First-principles data

formula, space group, case, method, remark, result, expt.
monoclinic strontium aluminum tantalate, "C2/m, No. 12", +3% uniaxial strain along [010], HSEsol, -, theoretical band gap 4.95 eV, -
monoclinic Bi2Sb2Se3Te3, "Cm, No. 8", -, DFT (LDA), doubtful: the gap is so narrow that the bands may be crossed or inverted, theoretical band gap 0.10 eV, -
monoclinic HfWV2S8, "P2/m, No. 10", -, DFT (LDA), -, DOS within ~0.4 eV of EF 0.654 states/eV per atom, -
Ag3CuCo2Sn2, Amm2, -, PET-OMat-S (machine-learned potential), -, frequency of the lowest Γ-point optical mode (negative values denote imaginary frequencies) 56.02 cm^-1, -
gallium telluride, -, "sheet, +2% uniaxial strain in its plane, at right angles to a shortest lattice vector", PBEsol+D3, -, theoretical band gap 1.56 eV, -
tetragonal Fe2Pt3Co3, "P4mm, No. 99", "+2.4% biaxial strain in the (001) plane, other dimensions held", MACE-MPA-0 (machine-learned potential), -, strain energy per atom 21.17 meV per atom; average of the two in-plane principal stresses (tension taken as positive) 10.03 GPa, -
hexagonal indium nitride, "P-6m2, No. 187", -, DFT-PBE, doubtful, DOS within ~0.4 eV of EF 0.191 states/eV per atom, -
fcc aluminum, -, -, PET-MAD-S 1.6 (machine-learned potential), -, mean atomic volume 15.9 Å^3/atom, volume = 16.41 Å³/atom (diffraction)